According to r2SCAN, Pd5NiGe4 in Pm (-1.5% uniaxial strain along [100]) has an atomic volume of 15.6 Å3/atom.

As measured, unstrained HgS (red HgS, P3121) has a band gap of 2.1 eV. At the r2SCANh level, alpha-mercury sulfide (+1.5% isotropic strain within the (11$\bar{2}$0) plane) shows a calculated minimum direct energy gap of 2.631 eV.

According to r2SCAN, Cd$_{6}$Zn in No. 148 (remark: without LO-TO splitting) has a highest phonon wavenumber at q = 0 (without LO–TO splitting) of 152 cm⁻¹.

According to PBEsol, FeV2InN in P4/mmm has a lowest optical-branch frequency at the BZ center (negative for an imaginary mode) of 155.3 cm⁻¹.

According to HSE06, Co$_{2}$WGe$_{2}$ in No. 139 has an atomic volume of 13.1 Å3/atom.

At the mBJ level, Al1 Cl2 Ge8 H19 N2 in No. 4 shows an electron effective mass m* of 2.43 m₀.

At the MACE-MPA-0 (machine-learned potential) level, Ba4SbO6 in R-3c shows an elastic constant C$_{44}$ of 24.75 GPa, a Poisson's ratio ν$_{H}$ in the Hill approximation of 0.295, a polycrystalline longitudinal sound velocity of 4.191 km s⁻¹, a transverse wave speed c$_{T}$ in a polycrystalline solid of 2.261 km s⁻¹ and a Θ$_{D}$ (elastic) of 280.0 K.

According to r2SCAN+rVV10, CSe2 in Pbcn (remark: doubtful: it includes the strain energy of another functional's geometry) has an E$_{f}$ of 0.70 eV/atom.

At the HISS level, Li4Rb3KTe4 in Amm2 shows a calculated energy band gap of 3.42 eV.

At the r2SCAN level, Ta$_{2}$Ni$_{2}$Al in No. 127 shows an E$_{f}$ of -0.31 eV/atom.

At the PBEsol+DMFT level, LaMn$_{2}$ in No. 227 (remark: not the ground state) shows a maximum long-time d-shell magnetic moment in the paramagnetic phase of 3.557 μB and a maximum instantaneous local moment of a d shell of 3.706 μB.

At the MACE-MPA-0 (machine-learned potential) level, Ag2AlGaO4 in C2/m shows a G$_{VRH}$ of 61.72 GPa, a Young's modulus (Voigt–Reuss–Hill average) of 162.5 GPa, an elastic constant C$_{11}$ of 241.5 GPa, an elastic constant C$_{12}$ of 86.47 GPa, an elastic constant C$_{13}$ of 67.08 GPa and an elastic constant C$_{33}$ of 439.3 GPa.

At the PET-OMat-S (machine-learned potential) level, Ni$_{4}$In in No. 74 (remark: without LO-TO splitting) shows a highest phonon wavenumber at q = 0 (without LO–TO splitting) of 295 cm⁻¹.

At the r2SCAN level, MnPd3Ag4 in Immm (no spin) shows a density of states within about 0.4 eV of the Fermi energy of 1.080 states/eV per atom and an E − E$_{FM}$ (FM-initialized reference) of 3411 meV per Mn atom.

At the HSE06 level, Ca$_{4}$Sn$_{2}$S$_{3}$O$_{5}$ in No. 6 (+0.5% isotropic strain within the (001) plane) shows an atomic volume of 17.6 Å3/atom.

At the HSE06 level, ordered Ta$_{0.8}$Nb$_{0.2}$W in No. 123 shows a calculated energy band gap of 0.00 eV.

According to WC, SrMgNi$_{4}$Sn$_{2}$ in No. 166 (remark: doubtful: it includes the strain energy of another functional's geometry) has an E$_{f}$ of -0.17 eV/atom.

According to PBEsol, Ti$_{2}$ZnN MAX phase (-1% isotropic strain within the (0001) plane) has an atomic volume of 12.6 Å3/atom.

Measurements on unstrained Ca2GeO4 (Pnma) find a volume of 14.46 Å³/atom (295 K, diffraction). According to PET-OMAD-S+D3(BJ) (machine-learned potential), K2NiF4-type calcium orthogermanate (ε_[110] = +1.5%, uniaxial) has an atomic volume of 11.4 Å3/atom.

According to HSE06, PbScAuSe$_{3}$ in No. 11 has a calculated energy band gap of 0.88 eV.

At the PET-OMat-S (machine-learned potential) level, Mn$_{3}$Al$_{2}$Sn in No. 65 shows an atomic volume of 14.5 Å3/atom.

According to MACE-MPA-0 (machine-learned potential), Mn$_{4}$CoGe in No. 65 has an E$_{f}$ of -0.10 eV/atom.

At the HSE06 level, Au2GaPb2 in Cmc21 (-2.25% uniaxial strain along [100]) shows a density of states within about 0.2 eV of the Fermi energy of 0.247 states/eV per atom.

According to LDA, CoPt$_{3}$ in No. 65 (remark: without LO-TO splitting) has a highest phonon wavenumber at q = 0 (without LO–TO splitting) of 231 cm⁻¹.